Simulation summary

crystal, space group, case, method, remark, result, experiment
SnSrTa2O6, P4/mmm, -, MACE-MPA-0 (machine-learned potential), -, minimum optical phonon frequency ω_min at the Γ point (imaginary modes negative) 57.55 cm^-1, -
Sc2YN3, Immm, -, DFT (r2SCAN), doubtful: it includes the strain energy of another functional's geometry, E_f -2.10 eV/atom, -
Au2AgGe, P-6m2, -, DFT (r2SCAN), -, "near-Fermi-level density of states (DOS, window half-width ≈ 0.2 eV) 0.422 states/eV per atom; mean Fermi velocity ⟨vF⟩ 8.710 10⁵ m/s", -
MnFe3Co2Ni2, Fmmm, -, DFT (LDA), -, total magnetic moment per atom 2.01 μB/atom, -
FePtNi6, Fm-3m, -1% biaxial strain in the (111) plane, MACE-MPA-0 (machine-learned potential), -, atomic volume 11.6 Å3/atom, -
MoSnS2Te2, P-6m2, at 3 GPa, DFT (LDA), -, atomic volume 21.0 Å3/atom, -
LaFeO3, Pm-3m, -, MACE-MPA-0 (machine-learned potential), -, atomic volume 12.3 Å3/atom, "LaFeO3 (Pnma): volume 12.10 Å³/atom (50 K, diffraction)"
MoVN2, Pmm2, -, DFT-PBE, -, "near-Fermi-level density of states (DOS, window half-width ≈ 0.2 eV) 0.493 states/eV per atom; mean Fermi velocity ⟨vF⟩ 3.758 10⁵ m/s", -
RuAl2, P4/mmm, -, revPBE, -, "near-Fermi-level density of states (DOS, window half-width ≈ 0.2 eV) 0.367 states/eV per atom; mean Fermi velocity ⟨vF⟩ 8.187 10⁵ m/s; polycrystalline shear modulus in the Voigt-Reuss-Hill approximation 71.51 GPa; Hill-averaged Young's modulus 180.8 GPa; single-crystal elastic constant C11 239.8 GPa; single-crystal elastic constant C12 32.31 GPa", -
Sr2ZrTiO6, Fm-3m, -, MACE-MPA-0 (machine-learned potential), without LO-TO splitting, highest optical phonon frequency at Γ 814 cm^-1, -
Co3NiSi8, Cmmm, +1.6% biaxial strain in the (001) plane, LAK, -, theoretical band gap Eg 0.00 eV, -
Hf2NSe, Pmm2, on the lattice of Hf2NS, DFT-PBE, -, "near-Fermi-level density of states (DOS, window half-width ≈ 0.2 eV) 0.467 states/eV per atom; mean Fermi velocity ⟨vF⟩ 3.889 10⁵ m/s", -
ordered CdS0.8Se0.2, R3m, -0.8% biaxial strain in the (10-10) plane, PBE+D3, -, hole effective mass (harmonic mean over directions) 0.321 m_e, -
SrHfO2, R3m, -, DFT (r2SCAN), doubtful: it includes the strain energy of another functional's geometry, E_f -2.67 eV/atom, -
hexagonal WC, P-6m2, -, DFT-PBEsol, -, E_f -0.24 eV/atom, formation enthalpy -0.208 eV/atom (298 K)
TaPtTe4, P2/m, -, PET-OMAD-S (machine-learned potential), doubtful: it includes the strain energy of another functional's geometry, E_f -0.22 eV/atom, -
ordered FeS0.5Se0.5, P-6m2, at 4 GPa, DFT-PBEsol, -, atomic volume 12.5 Å3/atom, -
β-Si3N4, P6_3/m, -, DFT-PBEsol, -, atomic volume 10.4 Å3/atom, "volume 10.39 Å³/atom (200 K, diffraction)"
SnCdSSe, R3m, -, DFT (r2SCAN), -, volumetric mass density 5.947 g/cc; mean nearest-neighbour distance 2.830 Å; length of lattice vector a 4.087 Å; unit-cell parameter c 19.82 Å; avg. NN distance at the Cd site (6 neighbors) 2.819 Å, -
AlB2N2P, Cm, -, DFT-PBEsol, -, hole effective mass (harmonic mean over directions) 0.493 m_e, -
LiRuIn2, Fm-3m, -, SevenNet-0 (machine-learned potential), -, atomic volume 17.5 Å3/atom, volume 16.69 Å³/atom (diffraction)
CdHgSSe, P3m1, -, Stillinger-Weber (force field), without LO-TO splitting, highest optical phonon frequency at Γ 345 cm^-1, -
CdSiS2, P-6m2, -, DFT (LDA), without LO-TO splitting, highest optical phonon frequency at Γ 426 cm^-1, -
ScAlO3, R3c, -1.2% uniaxial strain along [0001], RPBE, -, theoretical smallest direct gap 4.719 eV, -